First-principles data

Crystal; Symmetry; System; Method; Remark; Result; measured
AlIn3BP5; Cm; -; DFT-r2SCAN; -; "density 4.184 g/cm³; mean distance to the nearest neighbour 2.274 Å; lattice constant a 12.98 Å; lattice constant b 3.886 Å; lattice constant c 9.637 Å; β of the conventional cell 118.8 °"; -
YSc2N3; Immm; -; DFT-PBEsol; without LO-TO splitting; top optical phonon 547 cm⁻¹; -
willemite-II Si3N4; I-43d; neutral N vacancy, 28-atom cell, Si-rich; MACE-MPA-0+D3(BJ) (machine-learned potential); -; defect formation energy 2.55 eV; -
BiSbSeTe2; C2/m; sheet, 3-layer-thick film; PBE0@PBE; -; ionization potential 5.15 eV; -
MgSn2GeO4; Pm; sheet, 2 layers; rVV10; -; hole mass (harmonic mean over directions) 1.558 m_e; -
Na4Li2MnBrCl7; Pmm2; long dopant–dopant distance; SevenNet-l3i5 (machine-learned potential); -; interaction energy of the pair (negative for attraction) -0.012 eV; -
Al5BN6; P-62m; -; rVV10; doubtful: the cell and its end members may not have kept one structure; energy of mixing from BN and AlN in the P-6m2 structure 123.1 meV/atom; -
InGaNAs; R3m; -; DFT-PBE; -; energy of formation 0.23 eV per atom; -
paraelectric CsH2PO4; -; silicon substituting for phosphorus, 1 of 4 replaced; revPBE+D3; doubtful: it includes the strain energy of another functional's geometry; substitution energy 0.94 eV; -
C38-type MnAlGe(100) surface; -; 9.6 Å thin film; DFT-PBEsol; -; net moment 0.75 μB per atom; -
B3NP2(100) surface; Imm2; 4.5 Å thin film; DFT-PBEsol; -; work function 5.65 eV; -
PdCo2Si6(10-11) surface; P-3m1; 12.4 Å thin film; DFT-PBE; -; work function 4.90 eV; -
Ge3Si5; Amm2; neutral missing germanium atom (next to 1 Ge and 3 Si), 32-atom supercell, Ge-rich conditions; rSCAN; doubtful: it includes the strain energy of another functional's geometry; defect formation energy 3.73 eV; -
CuPt-ordered GaAlAs2; -; neutral missing gallium atom, 28-atom simulation cell, with respect to the elemental phases; DFT-PBEsol; -; defect formation energy 3.58 eV; -
Mg2ZnO3(010) surface; Immm; 6.4 Å thin film; DFT-PBE; -; surface energy 0.79 J/m²; -
SnGeSe4; C2/m; -; PBEsol+D3(BJ); doubtful; density of states within about 0.4 eV of the Fermi level 0.220 states/eV per atom; -
WMo(010) surface; Imma; 8.9 Å thin film; PET-OMat-S (machine-learned potential); -; surface energy 3.00 J/m²; -
W; Im-3m; -; WC; -; "density of states within about 0.2 eV of the Fermi level 0.470 states/eV per atom; mean Fermi velocity 8.062 10⁵ m/s"; -
MgZnO2; P4/mmm; -; HSE06@PBE; -; calculated smallest direct gap 4.899 eV; MgZnO2 (alloy, P63mc): band gap 4.5 eV (film)
HfTiO4; C2/m; (100) surface, 5.1 Å film; DFT-PBE; -; electron affinity 3.23 eV; -
rock-salt BaS; Fm-3m; (110) surface, 15.7 Å film; DFT-HSE06; -; calculated band gap 2.56 eV; bulk BaS (NaCl structure, Fm-3m): band gap 3.81 eV (2 K, indirect, X-Gamma)
hexagonal Y2O3(11-20) surface; P-3m1; 5.5 Å thin film; DFT (LDA); -; surface energy 1.88 J/m²; Y2O3 (cubic, Ia-3): mean surface energy 1.66 J/m² (surface enthalpy)
InGaP2; R-3m; neutral gallium on the phosphorus site, supercell size: 28 atoms; DFT-r2SCAN; -; "mean outward shift of the defect site's first shell of neighbours 0.235 Å; largest shift of a host atom 0.430 Å"; -
diamond-cubic Ge(001) surface; -; hydrogen-terminated film, 14.4 Å thick; DFT-PBEsol; -; electron affinity 4.11 eV; -
Ga3AlAs4; P-42m; Fe substituting for Ga (site 2 of 2), under -1.2% of biaxial strain in the (001) plane, 1 in 12; MS2; -; "net spin moment of the cell 5 μB; largest spin moment on one atom 3.410 μB"; -
K2WBr3Cl3; Fmm2; -; DFT-PBE; doubtful; density of states within about 0.4 eV of the Fermi level 0.771 states/eV per atom; -
MnFeP2Te6; R3; -; DFT (LDA); doubtful; calculated band gap 0.00 eV; -
Li2AgCd; -; (100) film, ~11 Å slab cut parallel to {110} of the cubic parent structure, with Au occupying the outermost Ag sites; DFT-PBE; -; work function 3.45 eV; -
rutile TiO2; P42/mnm; (001) surface, 5.9 Å film; DFT-PBE; -; "mean distance to the nearest neighbour 1.798 Å; distance between the film's outermost nuclei 4.736 Å; shortest distance between two atoms 1.778 Å"; -
Cd3Zn3Se3Te2S; Cm; -; revPBE; -; energy of formation -0.58 eV per atom; -
MgZn3CdO5; Cm; -; DFT-PBEsol; -; mean electron mass 0.15 electron masses; -
3R-TaS2; R3m; sheet, 2-layer-thick film; PBE+D3(BJ); -; work function 5.94 eV; TaS2 (P63/mmc): work function 5.6 eV